Simulation summary

Formula	Symmetry	System	Method	Remark	Result	experiment
NiPtRu6Si4	#6	-	GGA-PBE	-	cell volume per atom 13.2 Å3/atom	-
CuPt-ordered GaP0.5As0.5	-	biaxially strained by +2% in the (0001) plane, cell otherwise fixed	PBE0@PBE	-	calculated E_gap 2.08 eV	unstrained GaP0.5As0.5 (alloy, F-43m): band gap 2.05 eV
AlMo3C2	#194	ε_biax = +1.2% in the (0001) plane	r²SCAN	-	lattice constant a 3.085 Å; unit-cell edge length c 18.33 Å; mass density 7.447 g/cc; mean distance to the closest neighbouring atom 2.233 Å; minimum distance from Mo to its nearest neighbors 2.094 Å; longest Mo–neighbour distance in the first coordination sphere 2.202 Å	-
ZrO2	#29	ε_biax = -1% in the (001) plane	rigid-ion Morse (force field)	-	strain energy per atom 4.521 meV per atom; mean in-plane stress (negative in compression) -6.437 GPa	-
ZnLaPO	#129	-	SevenNet-0+D3(BJ) (machine-learned potential)	-	Hill-averaged shear modulus G_H 37.89 GPa; modulus of elasticity (Hill average) 98.12 GPa; elastic constant C11 142.2 GPa; elastic constant C12 65.54 GPa; elastic constant C13 54.39 GPa; elastic constant C33 99.27 GPa	-
SnSrO3	#74	-	rigid-ion Morse (force field)	-	cell volume per atom 13.4 Å3/atom	SnSrO3 (Pnma): volume 13.07 Å³/atom (diffraction)
GaN	-	ε_biax = +2.4% in the (11-20) plane	GGA-PBEsol	-	cell volume per atom 11.8 Å3/atom	unstrained GaN (P63mc): volume 11.52 Å³/atom (diffraction)
ordered Mg0.5Zn0.5Se	#186	ε_biax = +2.4% in the (0001) plane	DFT-LDA	-	strain energy per atom 8.239 meV per atom; mean in-plane stress (negative in compression) 2.354 GPa	-
NiK2O2	#139	-	PBE+U	-	cell volume per atom 20.5 Å3/atom	volume 20.06 Å³/atom (diffraction)
VTaO5	#11	at 6 gigapascals	r2SCAN+rVV10	-	directional harmonic mean hole mass ⟨1/m_h*⟩⁻¹ 2.412 m_0	-
VTa3O10	#6	biaxially strained by +3% in the (001) plane, cell otherwise fixed	GGA-PBEsol	-	strain energy per atom 25.35 meV per atom; mean in-plane stress (negative in compression) 9.648 GPa	-
Co4GeSi3	R3	+0.5% uniaxial strain along [0001]	GGA-PBEsol	-	mean ε_trans -0.141 %	-
TaZrCSi	#160	at 9 gigapascals	PET-MAD-S 1.6 (machine-learned potential)	-	cell volume per atom 14.2 Å3/atom	-
ordered In0.875Ga0.125Te0.125Se0.875	#156	-	PBE+D3(BJ)	-	E_f -0.44 eV atom⁻¹	-
Si3Ge2Sn	Imm2	-1.6% uniaxial strain along [100]	GGA-PBEsol	-	lattice constant a 4.033 Å; cell parameter along the b axis 3.965 Å; unit-cell edge length c 17.22 Å; mass density 4.201 g/cc; mean distance to the closest neighbouring atom 2.426 Å; minimum distance from Si to its nearest neighbors 2.388 Å	-
NbTiSr2O6	#123	-	GGA-PBE	-	lattice constant a 4.004 Å; unit-cell edge length c 8.005 Å; mass density 5.332 g/cc; mean distance to the closest neighbouring atom 2.149 Å	-
ordered In0.25Sc0.25Al0.5N	#156	ε_biax = -1% in the (10-10) plane	HSE	-	calculated minimum direct band gap 2.696 eV	-
GeBi2S2Te2	#44	-	GGA-PBE	-	E_f -0.13 eV atom⁻¹	-
ordered Sn0.5Ge0.5AlO3	#146	ε_biax = -1.2% in the (0001) plane	PBE0@PBE	-	calculated E_gap 3.21 eV	-
ordered Sn0.125Si0.875C	#156	-	GGA-PBEsol	-	static k value 11.1	-
ZrCl	-	2D form, -0.8% equibiaxial in-plane strain	GGA-PBEsol	-	work function Φ 3.88 eV	-
InGaSSe	-	sheet	WC	without LO-TO splitting	highest phonon wavenumber at q = 0 (without LO–TO splitting) 303 cm-1	-
TiWSi4	#12	-	DFT-LDA	-	avg. NN distance at the Ti site (10 neighbors) 2.620 Å	-
NaCl-type RbI	-	at 1 gigapascals	GGA-PBE	-	calculated E_gap 3.95 eV	RbI (rocksalt, Fm-3m) at ambient pressure: band gap 6.1 eV
Ba3SnTi2O9	P4/mmm	-	GGA-PBE	-	lattice constant a 4.078 Å; unit-cell edge length c 12.19 Å; mass density 6.311 g/cc; mean distance to the closest neighbouring atom 2.178 Å; minimum distance from Ba to its nearest neighbors 2.845 Å; longest Ba–neighbour distance in the first coordination sphere 2.943 Å	-
VTi3O8	#65	starting from Cmmm polymorph 1	GGA-PBEsol	-	net magnetization 0.08 μB/atom	-
Zn3S2Se	#156	ε_biax = -1.5% in the (0001) plane	GGA-PBEsol	-	cell volume per atom 19.8 Å3/atom	-
ordered Si0.5Ge0.5	#6	-1% uniaxial deformation along [001]	HSEsol	-	calculated E_gap 0.80 eV	Si0.5Ge0.5 (alloy, amorphous): optical gap 1.45 eV (film, hydrogenated a-Si,Ge:H, about 50 at.% Ge, glow discharge, Tauc plot)
HfGeO4	#65	-	BLYP	-	cell volume per atom 11.6 Å3/atom	HfGeO4 (I41/a): volume 10.34 Å³/atom (diffraction)
Al5GaN6	#146	-	GGA-PBEsol	-	directional harmonic mean hole mass ⟨1/m_h*⟩⁻¹ 0.679 m_0; Hill-averaged shear modulus G_H 117.4 GPa; modulus of elasticity (Hill average) 294.5 GPa; elastic constant C11 374.1 GPa; elastic constant C12 135.7 GPa	-
LiAg2Al	P4/mmm	+1% biaxial strain in the (001) plane	GGA-PBE	-	lowest zone-center optical phonon frequency (negative if imaginary) 80.10 cm-1	-
ordered Hf0.5Zr0.25Ti0.25S2	#111	-	GGA-PBE	-	cell volume per atom 20.1 Å3/atom	-